| Formula | Symmetry | System | Theory | Remark | Result | observed |
|---|---|---|---|---|---|---|
| corundum-type Ti2O3 | R-3c | - | r²SCAN | - | local spin moment on Ti 0.00 μB | - |
| Bi2Sr2O5 | Pnma | on the r2SCAN structure | G₀W₀@r2SCAN | - | computed smallest direct gap 4.07 eV | - |
| AgCs2F4 | Cmce | - | BEEF-vdW | - | net magnetic moment μ 0.1 μB per atom | saturation moment per atom = 0.1143 μB (K2NiF4-type layered perovskite, powder, 5 K, field-magnetization scan) |
| SnGaKSe4 | I222 | - | r2SCAN+rVV10 | - | cell length a 6.434 Å; unit-cell edge length b 8.118 Å; length of lattice vector c 8.126 Å | - |
| alpha-NaFeO2-type BiKSe2 | - | - | GGA-PBE | - | mean atomic volume 31 A^3/atom | volume = 30.22 Å³/atom (298 K, diffraction) |
| Ir3La | R-3m | - | r2SCAN+rVV10 | - | cell length a 5.367 Å; length of lattice vector c 26.462 Å | a = 5.32, c = 26.34 Å (rhombohedral PuNi3 type, hexagonal setting, diffraction) |
| CsTi3Bi5 | P6/mmm | - | vdW-DF2, Reuss's bound, as under hydrostatic pressure | - | bulk modulus 18 GPa | - |
| AgPd(IO3)3 | P-1 | on the r2SCAN structure | G₀W₀@PBE | - | computed band gap 3.1 eV | - |
| Tl2Cu2SnS4 | Ibam | - | PBE0 | - | computed band gap 1.9 eV | band gap = 1.4 eV (powder) |
| hexagonal P4O10 | R3c | - | r2SCAN+D4 | - | mean atomic volume 14 A^3/atom | volume = 14.48 Å³/atom (diffraction) |
| V2GeC | P63/mmc | - | rev-vdW-DF2 | - | net magnetic moment μ 0.0 μB per atom | - |
| Ta4Ba5O15 | P-3m1 | - | r2SCAN+D4 | - | formation energy per atom -3.4 eV per atom | - |
| portlandite CaO2H2 | - | - | r2SCAN+D4 | - | cell length a 3.574 Å; length of lattice vector c 4.794 Å | a = 3.593, c = 4.909 Å (portlandite (CdI2 type), 299 K, X-ray diffraction) |
| MnCoNiLi3O6 | C2 | - | GGA-PBEsol | - | computed band gap 0.8 eV | - |
| CuBaTeF | P4/nmm | on the r2SCAN structure | HISS | - | computed smallest direct gap 2.26 eV | band gap = 2.3 eV (P4/nmm, 298 K, bulk) |
| V2ZnBa2O8 | P21/c | - | PBE0 | - | mean atomic volume 15 A^3/atom | volume = 15.12 Å³/atom (diffraction) |
| TiOBr | Pmmn | on the r2SCAN+U+rVV10 structure | r2SCAN+U+rVV10 with independent particles and HSE06's gap, where absorption reaches 1 per μm | by direct transitions alone, 0.79 eV above the indirect gap | computed optical energy gap 2.99 eV | band gap = 1.65 eV |
| rutile GeO2 | P42/mnm | - | RPBE | - | bulk modulus 182 GPa | bulk modulus = 259 GPa (single crystal, ultrasonics) |
| InVO4 | Cmcm | - | rev-vdW-DF2 | - | elastic stiffness c33 139 GPa; elastic stiffness c44 44.0 GPa; elastic stiffness c66 33.7 GPa | - |
| AlYO3 | Pnma | - | HSE06+D3 | - | computed smallest direct gap 7.49 eV | - |
| monoclinic Cu2GeS3 | - | - | r2SCAN0 | - | Debye temperature θ_D 361 K | Debye temperature = 254 K (300 K) |
| C14 Os2Y | - | - | vdW-DF2 | - | local spin moment on Os 0.00 μB | - |
| MoSi2-type Al2Os | - | - | r2SCAN+D4 | - | computed smallest direct gap 1.48 eV | - |
| Cr5B3 | I4/mcm | - | r2SCAN+D4 | - | net magnetic moment μ 0.0 μB per atom | - |
| NiTa2O6 | P42/mnm | - | r2SCAN+D3 | - | formation energy per atom -2.7 eV per atom | - |
| tetragonal PdS | - | - | HSE | - | mean atomic volume 17 A^3/atom | volume = 17.07 Å³/atom (diffraction) |
| ZrCl3 | P63/mcm | - | PBE0 | - | computed smallest direct gap 1.93 eV | - |
| orthorhombic PbCsBr3 | Pnma | - | r2SCAN+D3 | - | mean atomic volume 40 A^3/atom | volume = 39.66 Å³/atom (293 K, diffraction) |
| PdI2O6 | Pbca | - | vdW-DF3-opt2 | - | formation energy per atom -0.4 eV per atom | - |
| C15 Cr2Zr | Fd-3m | - | r2SCAN+rVV10 | in its own antiferromagnetic order | net magnetic moment μ 0.0 μB per atom | - |
| beta-Na2S2 | P63/mmc | - | GGA-PBEsol | - | computed band gap 1.2 eV | - |
| cubic perovskite CoKF3 | - | - | r2SCAN+rVV10 | the highest of several; with PBEsol+U's ε∞ | ω_LO(q → 0) 533 1/cm | - |